Simulation summary

Calculations on ordered Hf$_{1.5}$Zr$_{0.5}$C (space group R$\bar{3}$m) with r²SCAN yield an enthalpy of formation of -0.8 eV atom⁻¹.

Calculations on Ni$_{5}$Si$_{3}$ (space group P6$_{3}$/mcm) with r²SCAN yield a magnetic moment of 0.0 Bohr magnetons per atom.

Calculations on trirutile Fe$_{2}$TeO$_{6}$ with r2SCAN+U yield a cell volume per atom of 11 Å^3/atom. Experiment gives it a volume of 10.69 Å³/atom (diffraction).

Calculations on CoScSi (space group Pnma) with PBEsol+DMFT at 600 K with a fixed double counting, paramagnetic yield a calculated paramagnetic-phase band gap from dynamical mean-field theory of 0.0 eV, a DMFT mass enhancement of 1.19, a DMFT-calculated electronic heat capacity coefficient per f.u. of 4.5 mJ/(mol K²), a DMFT local moment μ$_{loc}$ (instantaneous) of 1.4 μ_B and a DMFT local moment m$_{loc}$ on long timescales of 0.12 μ_B.

With r²SCAN, we obtain for Cu$_{4}$P$_{3}$Se$_{4}$ (space group P$\bar{1}$) a ρ$_{calc}$ of 4.98 g cm⁻³, an E$_{compound}$ − E$_{competing}$ phases of 7 meV/atom and a cohesive energy E$_{c}$ of 3.45 eV atom⁻¹.

With DFT (HSE06), we obtain for Ni$_{2}$CdO$_{4}$ (space group I4$_{1}$/amd) an energy gap E$_{g}$ of the HSE06 starting point for one-shot GW of 1.58 eV.

Calculations on a (011)-oriented MnCrTi surface (space group Amm2) with r²SCAN yield a surface energy per unit area of 2.2 J m⁻².

Calculations on a (120)-oriented ordered CdTe$_{0.2}$Se$_{0.8}$ surface (space group I$\bar{4}$) with r²SCAN yield a surface energy per unit area of 0.3 J m⁻².

With r²SCAN, we obtain for a (118)-oriented Al$_{2}$Au$_{7}$Ag surface (space group I4/mmm) an E$_{vac}$ − E$_{F}$ of 4.8 eV.

Calculations on CdAsP (space group Pna2$_{1}$) with r2SCAN+rVV10 yield a bulk modulus K of 58 GPa.

With derived from r2SCAN and from the RPA on formation and cohesion (on r2SCAN's orbitals), we obtain for CrNbGe (space group P$\bar{6}$2m) a shift in formation energy E$_{f}$ on going from DFT to RPA of -0.01 eV atom⁻¹.

Calculations on monoclinic ZnAs$_{2}$ with r²SCAN yield a bulk modulus K of 60 GPa. Experiment gives it a bulk modulus of 56 GPa.